Simulation summary

Task: estimate the optB88-vdW+U result for O10Ta3V (Pm, No. 6) (at p = 5 GPa).
Answer: calculated E_gap 1.84 eV

Q: What does LDA give for Cu3In4Ni5 (P3m1, No. 156)?
A: The DOS near E_F (about ±0.4 eV) is 0.546 states/eV per atom.

Task: estimate the PBEsol result for AlGaAs2 (P-4m2) (-0.8% biaxial strain in the (001) plane).
Answer: wavenumber of the lowest-lying optical phonon at the Brillouin zone centre (negative if imaginary) 56.96 cm⁻¹

As measured, GeTe (R3m) has an optical gap of 0.5 eV.
Q: What does PBE0 give for rhombohedral GeTe?
A: The calculated E_gap is 1.15 eV.

Task: estimate the PBE+D3(BJ) result for S2V (P6_3/mmc, No. 194).
Answer: magnetic moment 0.23 μB/atom

Task: estimate the PBE result for NaLiO (P63/mmc).
Answer: calculated lowest direct band-gap energy E_dir 2.835 eV

Task: estimate the LDA result for KLaO6TiZr (I-4, No. 82).
Answer: calculated E_gap 2.58 eV

Task: estimate the PBE result for Bi-IV (Cmce) (+1% biaxial strain in the (001) plane).
Answer: maximum first-shell Bi–neighbour separation r_max 3.841 Å and lattice strain perpendicular to the (001) planes -0.664 %

Q: What does MACE-MPA-0 (machine-learned potential) give for O2Si (Ama2, No. 40) (biaxial ε_∥ = +1%, (100) plane)?
A: The energy relative to the unstrained structure is 0.610 meV/atom and the average in-plane stress (σ_xx + σ_yy)/2 (tensile > 0) is 0.624 GPa.

Q: What does PBE+D4 give for CaMg2As2 (P-3m1) (+1.6% biaxial strain in the (0001) plane, other dimensions held) (remark: doubtful: the cell isn't fully relaxed)?
A: The calculated lowest direct band-gap energy E_dir is 1.338 eV.

Q: What does PBE give for Na4B2O5 (C2/c) (+1% biaxial strain in the (100) plane) (remark: without LO-TO splitting)?
A: The top zone-centre optical mode is 1326 cm⁻¹.

Q: What does PET-OMAD-S (machine-learned potential) give for SnSiGe2 (Pmm2) (-2% biaxial strain in the (010) plane)?
A: The cell volume per atom is 24.2 Å^3/atom.

Task: estimate the r2SCAN result for O12ReTeW2 (Pmmm, No. 47).
Answer: DOS near E_F (about ±0.4 eV) 0.157 states/eV per atom

Q: What does PBE give for Ca3F8Pb (P4/mmm, No. 123)?
A: The cell volume per atom is 14.9 Å^3/atom.

Task: estimate the rev-vdW-DF2 result for GeSc4Te7 (P-3m1).
Answer: elastic stiffness constant C13 15.09 GPa, elastic stiffness constant C33 46.04 GPa and elastic stiffness constant C44 13.12 GPa

Task: estimate the SCAN result for GaAlSb2 (Cm) (Cm order with 39% unlike pairs) (remark: doubtful: it includes the strain energy of another functional's geometry).
Answer: formation energy per atom -0.18 eV/atom

When unstrained S2W (P63/mmc) is measured, the volume is 17.68 Å³/atom (diffraction).
Task: estimate the PET-OMAD-S+D3(BJ) (machine-learned potential) result for S2W (P6_3/mmc, No. 194) (biaxial ε_∥ = -0.8%, (0001) plane).
Answer: cell volume per atom 16.3 Å^3/atom

Q: What does PBE give for IrNi4Pt3Si8 (Pm, No. 6)?
A: The formation energy per atom is -0.57 eV/atom.

Task: estimate the MACE-MPA-0 (machine-learned potential) result for ScNbB4 (Pmmm).
Answer: formation energy per atom -0.87 eV/atom

Task: estimate the PBE+rVV10L result for P2Se5 (Fdd2, No. 43) (ε_biax = +2.4% in the (100) plane, all other strains zero).
Answer: directionally averaged hole effective mass (harmonic mean) 0.700 m_e

In the lab, O3SrTi (Pm-3m) shows a volume of 11.91 Å³/atom (diffraction).
Task: estimate the PBEsol result for cubic O3SrTi (Pm-3m, No. 221).
Answer: cell volume per atom 11.8 Å^3/atom

Q: What does HSE06@PBE give for Al2GaP3 (P3m1, No. 156)?
A: The calculated lowest direct band-gap energy E_dir is 2.979 eV.

In the lab, HfO2 (phase not stated) shows a smallest direct gap of 5.9 eV.
Task: estimate the PBEsol result for tetragonal HfO2.
Answer: calculated lowest direct band-gap energy E_dir 4.817 eV

In experiments on unstrained FO2Ta (Pm-3m), the optical gap is 4.1 eV (powder, diffuse reflectance).
Task: estimate the HSE06@PBE result for FO2Ta (P4/mmm, No. 123) (ε = +1.5% along [110], all other strain components zero).
Answer: calculated E_gap 3.34 eV

Q: What does PBE give for AlCu2O4Sc (P-3m1, No. 164)?
A: The mass per unit volume is 4.687 g/cm3, the average nearest-neighbour interatomic distance is 1.900 Å, the cell parameter a is 3.063 Å, the c-axis lattice parameter is 11.47 Å and the average distance from the Al site to its 6 nearest neighbors is 1.994 Å.

Q: What does PBE give for Ba2GaVO6 (Pmm2)?
A: The cell parameter a is 3.912 Å, the b lattice parameter is 8.047 Å, the c-axis lattice parameter is 4.172 Å, the mass per unit volume is 6.213 g/cm3 and the average nearest-neighbour interatomic distance is 2.044 Å.

Task: estimate the PET-OMat-S+D3(BJ) (machine-learned potential) result for alpha-Bi2SeO5 (Aem2) (-3% biaxial strain in the (100) plane).
Answer: energy relative to the unstrained structure 10.99 meV/atom and average in-plane stress (σ_xx + σ_yy)/2 (tensile > 0) -3.723 GPa

Task: estimate the r2SCAN result for B2MnNiP2 (Pm, No. 6).
Answer: DOS near E_F (about ±0.2 eV) 0.226 states/eV per atom, spin polarization near E_F -19.00 % and maximum spin magnetic moment on a single atom 2.086 Bohr magnetons

Q: What does revPBE give for Mn3S2Se (I-4m2) (spins ferromagnetic)?
A: The maximum spin magnetic moment on a single atom is 4.757 Bohr magnetons.

Q: What does MACE-MPA-0+D3(BJ) (machine-learned potential) give for AgCuGa2Se4 (I-4, No. 82)?
A: The formation energy per atom is -0.44 eV/atom.

Task: estimate the GFN1-xTB (tight binding) result for ordered In0.2Ga0.6Al0.2P (R3m, No. 160).
Answer: G_H 36.26 GPa, modulus of elasticity (Hill average) 92.89 GPa, elastic stiffness constant C11 123.6 GPa, elastic stiffness constant C12 45.75 GPa, elastic stiffness constant C13 39.89 GPa and elastic stiffness constant C33 138.6 GPa

Task: estimate the LDA result for ordered Si0.5Ge0.5 (P3m1, No. 156).
Answer: elastic stiffness constant C33 185.6 GPa, elastic stiffness constant C44 55.82 GPa, Poisson's ratio (Voigt–Reuss–Hill average) 0.209, Vickers hardness H_V from an empirical formula 9.332 GPa, longitudinal wave velocity of the polycrystalline aggregate 6.437 km/s and transverse acoustic velocity v_T in polycrystalline form 3.903 km/s